Within TASK, C on the N site (C_N) (site 7 of 8) in monoclinic Al2N8Si3Zn3 (Pm) (with 12.5% carbon) is found to have a density of electronic states g(E) within roughly 0.4 eV on either side of the Fermi level of 0.119 states/eV per atom.
hexagonal NiSn2Y6 (P-62m) was studied in PBEsol, where its a-axis lattice constant equals 8.553 Å and its c equals 3.697 Å.
A neutral Rh-on-Sb antisite in Ba6RhSb2 (P31m) (27-atom cell, from the pure elements) was studied in PBEsol, where its defect formation energy equals 2.73 eV.
The (11-20) surface of K2SiH6 (P-3m1) (7.9 Å film) was studied in HSE06, where its computed minimum direct energy gap equals 2.241 eV.
orthorhombic GaO4Ta (Cmmm) was studied in PBEsol, where its computed max. energy gap near EF equals 2.011 eV and its computed HOMO-LUMO gap equals 2.011 eV. As measured, GaO4Ta (P2/c) has a band gap of 4.61 eV (powder, diffuse reflectance).
Within MS1, cubic P3Sc4Se (Pm-3m) is found to have a density of electronic states g(E) within roughly 0.4 eV on either side of the Fermi level of 0.222 states/eV per atom.
Zr on the Hf site (Zr_Hf) (14-fold site) in hexagonal Ga2Hf6Ni (P-62m) (with 8.33% zirconium) was studied in r2SCAN (remark: doubtful: the cells may differ in a second way, such as a distortion that only some of them made, so their differences needn't come from the stated change), where its density of electronic states g(E) within roughly 0.4 eV on either side of the Fermi level equals 0.861 states/eV per atom.
A neutral Mg-on-Pd antisite in MgPd2Au5 (Pbam) (32-atom cell) was studied in r²SCAN+D3(BJ), where its density of electronic states g(E) within roughly 0.4 eV on either side of the Fermi level equals 0.262 states/eV per atom.